Computed values

monoclinic Ag2ZnSiO4 [Pc] by r²SCANh, of the electrons alone, at long wavelengths => Δn 0.013, refractive index 1.928
KNb4O5F [P4/mmm], double counting: following, kelvin: 600 by r²SCAN+DMFT at 600 K => DMFT magnetic-ion character of the band-edge states (lesser of the two edge values, 0 if there is no gap or a broad band defines it) 0.00 %
orthorhombic aluminum tantalate (AlTaO4) [Pbcn], (010)-oriented surface by r²SCAN+rVV10 => surface formation energy 1.6 J m⁻²
rhombohedral Ba4TiO6 [R-3c] by HSE06 hybrid DFT => computed E_gap 4.2 eV
tetragonal Tl2ZnSnTe4 [I-42m] by r2SCAN meta-GGA => bulk elastic modulus 24 GPa
Rb4SnO3 [Pbca] by HSEsol => cell volume per atom 24 A^3/atom
orthorhombic Zn2TaN3 [Cmc21] by HSE06 hybrid DFT => lattice thermal conductivity (LTC) along the highest-LTC direction, HSE06-BTE, 300 K 24.06 W m⁻¹ K⁻¹
cubic Sc3ZnO [Pm-3m] by r2SCAN meta-GGA => bulk elastic modulus 109 GPa
trigonal Mn3Nb6O11 [P-3m1] by HSE06, on the structure from r²SCAN+U => optical dielectric constant 6.84
monoclinic Ag2CdSiTe3S [Cm] by r²SCAN+rVV10 => ρ_calc 5.64 g/cc, decomposition energy ΔEd (compound minus competing phases) 63 meV atom⁻¹, E_coh 3.14 eV/atom
monoclinic GaSiO3 [P21] by r2SCAN meta-GGA => shear modulus μ 34 GPa, Young's modulus E 80 GPa
V2B [I4/mcm], (101) surface by r2SCAN meta-GGA => surface formation energy 3.4 J m⁻²
SrYScTe4 [Pnma] by r2SCAN meta-GGA => cell volume per atom 33 A^3/atom
La2MgMoO6 [P-1] by r²SCAN+U => shear modulus μ 65 GPa, Young's modulus E 172 GPa
tetragonal Cs2Cu2TiSe4 [P42/mcm] by Boltzmann transport with scattering in proportion to the density of states (r²SCAN's bands fitted to HSE06's, with spin-orbit coupling) => n-type Seebeck coefficient S (n = 10²¹ cm⁻³, T = 600 K, τ⁻¹ ∝ DOS) 31 uV/K, S (p-type, 10²¹ cm⁻³, 600 K, 1/τ ∝ DOS) 109 uV/K
orthorhombic lanthanum chromite (LaCrO3) [Pnma] by r²SCAN+U => ΔEf -3.2 eV/atom; vs lab value: formation enthalpy -1536 kJ/mol (298.15 K, from solid-state cell emf measured at 875-1175 K)
pyrochlore holmium pyrogermanate by r2SCAN meta-GGA => bulk elastic modulus 223 GPa
Ac3GeSe2 [Immm] by r2SCAN meta-GGA => bulk elastic modulus 60 GPa
orthorhombic HfZrN [Pmn21] by r2SCAN meta-GGA => ΔEf -1.4 eV/atom
orthorhombic strontium tellurate (SrTeO4) [Pbcn] by HSE06, of the electrons alone, at long wavelengths => Δn 0.112, refractive index 1.727
Lu2SiI2 [R-3m] by r²SCAN+D4 => cell volume per atom 31 A^3/atom
rhombohedral Ba4PdO6 [R-3c] by strained cells' levels (r²SCAN, without spin-orbit coupling) => hole deformation potential 0.7 eV
trigonal PbCu2SiS4 [P3221] by a fit to the RPA's screening (on r²SCAN's bands) => range-separation parameter μ 1.28 Å⁻¹
beta-lithium gallate by r²SCAN, from the elastic constants => compressional wave speed in the polycrystal 6.22 km s⁻¹, polycrystalline shear wave velocity vs 3.46 km s⁻¹, Debye characteristic temperature from elastic data 520 K; vs lab value: transverse speed of sound 3500 m/s (orthorhombic, class 2mm, piezoelectrically stiffened shear mode v4D)